FeLa₂CaO₆ (C2/m) / r2SCAN+U / net magnetic moment μ: 0.0 μB per atom
PtLaCaSi₃ (Fmmm) / r²SCAN / shear modulus: 59.6 GPa / Young modulus: 148 GPa / Poisson's ratio: 0.24 / mass density: 5.93 g/cc / bulk modulus B: 90.4 GPa / universal anisotropy index (5G_V/G_R + K_V/K_R − 6): 0.50
AlPd₄MgSc₂ (P4/mmm) / r²SCAN / unscreened free-electron (Drude) plasma energy: 5.89 eV / lowest principal unscreened plasma frequency: 5.78 eV / lowest volume plasmon energy E_p: 12.13 eV / plasmonic figure of merit −ε′/ε″ at 633 nm: 0.49 / opaque-surface solar absorptance α_sol: 34 % / T_vis of a 10 nm film: 50 %
SnPdF₆ (P3̄1c) / r²SCAN / mean Bader effective charge Q_B of Pd: 1.41 e / mean Bader effective charge Q_B of Sn: 2.85 e / mean Bader effective charge Q_B of F: -0.71 e
YLa₃ (R3̄m) / r²SCAN / intraband plasma frequency: 2.82 eV / RMS Fermi velocity: 3.21 ×10⁵ m/s / ρ·λ: 21.4 ×10⁻¹⁶ Ω m² / ħω_p,min: 2.26 eV / ħω_p (max): 3.07 eV / ρλ along the most favorable axis: 18.1 ×10⁻¹⁶ Ω m²
BiAu3O6 (C2/m) / r²SCAN / bulk/shear modulus ratio: 3.17 / compressional wave velocity: 3.84 km s⁻¹ / transverse wave speed c_T: 1.81 km s⁻¹ / average elastic wave velocity v_m: 2.04 km s⁻¹ / θ_Debye: 248 K / minimum lattice thermal conductivity κ_min: 0.70 W m⁻¹ K⁻¹
Rh₄La₂GeP₃ (P4̄m2) / r²SCAN / logarithmic volume derivative of the magnetic moment: 8.03 / bulk modulus B: 151 GPa
PaAgK₂Se₄ (P2/m) / r2SCAN+rVV10 / formation energy from the elements: -1.3 eV atom⁻¹
VMn₂NaF₈ (Cmmm) / r2SCAN+U / net magnetic moment μ: 0.0 μB per atom
TlSbF4 (P21/c) / r²SCAN / formation energy from the elements: -2.3 eV atom⁻¹
GaAg₃La (Cm) / r²SCAN / mean atomic volume: 22 Å³/atom
NiCa₃Sr (Pm3̄m) / r²SCAN / saturation magnetisation μ_0M_s: 0.022 T / electron spin polarisation at ε_F: -46 %
La₂BaTe₃ (P3̄m1) / r2SCAN+rVV10 / imaginary part of the interband dielectric function at 0.5 eV: 11 / imaginary part of the interband dielectric function at 0.75 eV: 25 / imaginary part of the interband dielectric function at 1 eV: 6.0 / imaginary part of the interband dielectric function at 1.25 eV: 2.9 / imaginary part of the interband dielectric function at 1.5 eV: 2.1 / imaginary part of the interband dielectric function at 2 eV: 3.1
Ba₄Se₂BrCl (P2/m) / r2SCAN+rVV10 / mean atomic volume: 34 Å³/atom
AuZr2O2 (I4/mmm) / r²SCAN / calculated SOC-corrected band gap: 0.00 eV
In₉LaCa₂ (P4/mmm) / r²SCAN / 5p orbital population per In atom (occupied states): 2.0 / DOS-weighted average of E − E_F over occupied In 5p states: -2.65 eV
zircon-type holmium orthovanadate / HSE (remark: 4f levels left out) / calculated E_g^dir: 4.48 eV; vs observed: band gap = 3.79 eV (optical absorption)
dichromium nitride (Cr₂N) (P3̄1m) / r²SCAN / logarithmic volume derivative of the magnetic moment: 1.85 / bulk modulus B: 178 GPa; vs observed: bulk modulus = 275 GPa (powder, synchrotron X-ray diffraction in a diamond anvil cell)
Al₄CuIr₃Y₂ (P4̄m2) / r²SCAN / electric field gradient V_zz at Y: 5.30 ×10²¹ V/m² / quadrupole asymmetry parameter for yttrium: 0.21 / electric field gradient V_zz at Cu: 3.38 ×10²¹ V/m² / quadrupole asymmetry parameter for copper: 0.00 / absolute value of the nuclear quadrupole coupling constant of copper: 18.0 MHz / highest ν_NQR(Cu): 9.00 MHz
HgTlBr₃ (P2₁/m) / r2SCAN+rVV10 / hole mass 12° off [101]: 0.86 m_e / effective hole mass parallel to b: 0.94 m_e / hole mass 13° off [101̄]: 1.2 m_e
K2MnU3O11 (R-3c) / r2SCAN+U / depth of the opposite-spin VBM below the overall VBM: 0.45 eV / conduction band edge splitting ΔE_c between spin channels: 0.03 eV
Tl₂Zr₆H (Fm3̄m) / r²SCAN / wavelength of the dip in R(λ): 390 nm / reflectance R(λ_dip): 42 %
Mn₄SrSb₁₂ (Im3̄) / r²SCAN / 3d orbital population per Mn atom (occupied states): 5.6 / DOS-weighted average of E − E_F over occupied Mn 3d states: -3.33 eV / 5s orbital population per Sb atom (occupied states): 1.8 / DOS-weighted average of E − E_F over occupied Sb 5s states: -9.54 eV / 5p orbital population per Sb atom (occupied states): 3.5 / DOS-weighted average of E − E_F over occupied Sb 5p states: -3.16 eV
Ba₃Li₂Si₂ (Pbcm) / r²SCAN / energy separation between the two highest valence bands: 0.08 eV